Within HSE06, monoclinic MgNa2SnSSe3 [#8] is found to have a cell volume per atom of 29.0 Å^3/atom. Within PBEsol on HSE06 bands with spin–orbit coupling, trigonal ScIn2N3 [#156] (under biaxial strain of -2% in the (0001) plane) is found to have an electron mobility averaged over all directions at 300 K of 942.9 cm²/Vs, an electron mobility μ_n (avg. in strained plane, T = 300 K) of 995.4 cm²/Vs, a mobility of electrons along the normal to the strained plane at T = 300 K of 838.1 cm²/Vs, a Tr(μ_h)/3 at T = 300 K of 34.55 cm²/Vs, an average μ_h in the strain plane at 300 K of 49.92 cm²/Vs and a hole drift mobility perpendicular to the plane of strain (T = 300 K) of 3.827 cm²/Vs. Within r2SCAN, monoclinic SnZrSi2O7 [#5] is found to have a CBM effective mass of 1.25 m₀. Within HSE12, monoclinic CsNaH4N2 [#6] is found to have a calculated energy band gap of 3.20 eV. Within HSE12, orthorhombic Zr2Fe2Al [#71] (-1.5% axial strain in the [100] direction) is found to have a cell volume per atom of 15.8 Å^3/atom. Within HSE03, tetragonal MgMnCo2 [#123] (remark: doubtful: it relaxed to a cell whose proportions differ from the given one's by over 8%) is found to have a magnetic moment of 1.92 Bohr magnetons per atom. K2HfWO6 [Fm-3m] was studied in PBEsol (remark: without LO-TO splitting), where its highest-frequency Γ mode without LO–TO splitting equals 911 cm-1. Within r2SCAN, tetragonal TaIrPtZn [#119] is found to have a cell volume per atom of 15.0 Å^3/atom. rhombohedral ZnRhF6 [#148] (under biaxial strain of +1.6% in the (0001) plane) was studied in HSE06, where its largest atomic spin magnetic moment equals 0.796 μB. AgCOBr [Pmn21] was studied in MGGAC, where its calculated minimum direct band gap equals 3.697 eV. Within HSE06, cubic Ba6ZrO8 [#225] is found to have a calculated minimum direct band gap of 4.031 eV. Within rev-vdW-DF2, cubic In2MnHgF6 [#225] is found to have a calculated energy band gap of 0.67 eV. Within non-SCC DFTB (tight binding), orthorhombic SiO2 [#72] (-3.6% biaxial strain parallel to (010), zero out-of-plane strain) is found to have a strain-induced change in total energy of 9.208 meV per atom and an average of the two in-plane principal stresses (tension taken as positive) of -3.261 GPa. orthorhombic RhAl3 [#59] was studied in PET-OMat-S (machine-learned potential), where its cell volume per atom equals 14.7 Å^3/atom. tetragonal ZnVGe [#129] was studied in PBEsol, where its stiffness matrix element C33 equals 298.6 GPa, its stiffness matrix element C44 equals 43.39 GPa, its isotropically averaged Drude plasma energy equals 3.820 eV, its ab-plane unscreened plasma frequency equals 4.343 eV, its Drude ħω_p (c-axis component) equals 2.461 eV and its product of resistivity and electron mean free path, averaged over directions equals 14.41 10⁻¹⁶ Ω m². Experimentally, Bi2Te3 (tetradymite, R-3m) has a density of 7.7 g/cm³. Within r2SCAN, rhombohedral Bi2Te3 [#167] is found to have a density of 6.914 g/cm3, a ⟨d_NN⟩ of 3.138 Å, an a of 7.915 Å, a cell length c of 21.27 Å and an average Te-site bond length (4 nearest neighbors) of 3.147 Å. orthorhombic AgCd2GaTe4 [#31] was studied in HISS, where its CBM effective mass equals 0.12 m₀. monoclinic AlGa3GeAs2Se [#8] was studied in MACE-MPA-0+D3(BJ) (machine-learned potential), where its formation energy equals -0.28 eV per atom. monoclinic Ca2ZrTiO6 [#12] (with the lattice vectors of Sr2ZrTiO6) was studied in HSE06+BSE, where its E_b (lowest direct exciton) equals 0.688 eV and its BSE refractive index at 589 nm equals 2.307. Within LDA, rhombohedral CdSnPAs [#160] is found to have an electronic DOS in a window of about ±0.2 eV centered on the Fermi energy of 0.100 states/eV per atom. Within r2SCAN, CdZrCu4 [F-43m] (remark: without LO-TO splitting) is found to have a highest-frequency Γ mode without LO–TO splitting of 309 cm-1. trigonal TlPbGaBr6 [#143] was studied in MS2, where its cell volume per atom equals 33.9 Å^3/atom. Experiment gives unstrained ZnIn2S4 (R3m) a band gap of 2.86 eV (single crystal, optical absorption at room temperature). rhombohedral ZnIn2S4 [#160] (under biaxial strain of +1% in the (0001) plane) was studied in DD-RSH-CAM, where its calculated energy band gap equals 1.51 eV. rhombohedral W4Nb3 [#160] was studied in PBEsol, where its resistivity ρ at 300 K equals 5.0 μΩ·cm. Within LDA, cubic ordered Mo0.75W0.25O2 [#221] (remark: doubtful: a missing or small moment may come from starting with too little spin, or none) is found to have a magnetic moment of 0.45 Bohr magnetons per atom. tetragonal Al3AsSb2 [#119] (+1.5% axial strain in the [001] direction) was studied in r2SCAN, where its cell volume per atom equals 27.4 Å^3/atom. Within LDA, cubic Cs2SrOsO6 [#225] is found to have a lowest zone-center optical phonon frequency (negative if imaginary) of 86.72 cm-1. Within PET-OMAD-S (machine-learned potential), orthorhombic AlTaPt2 [#25] (remark: without LO-TO splitting) is found to have a highest-frequency Γ mode without LO–TO splitting of 273 cm-1. Within HSE06, In4AlPAs4 [Imm2] (at 1.5 GPa) is found to have a longest In–neighbour distance in the first coordination sphere of 2.616 Å and a volume change of -2.223 %. Within PBEsol, orthorhombic RhPt2Cu [#47] is found to have a compression modulus of 258 GPa. titanite-type CaGe2O5 [C2/c] (-1% uniaxial strain along [010]) was studied in r2SCAN, where its strain-induced change in total energy equals 0.925 meV per atom and its uniaxial stress (+ tensile, − compressive) equals -2.604 GPa. rhombohedral CuSiSbS [#160] was studied in r2SCAN, where its density equals 4.666 g/cm3, its ⟨d_NN⟩ equals 2.293 Å, its a equals 3.958 Å, its cell length c equals 19.31 Å and its average Sb-site bond length (4 nearest neighbors) equals 2.582 Å.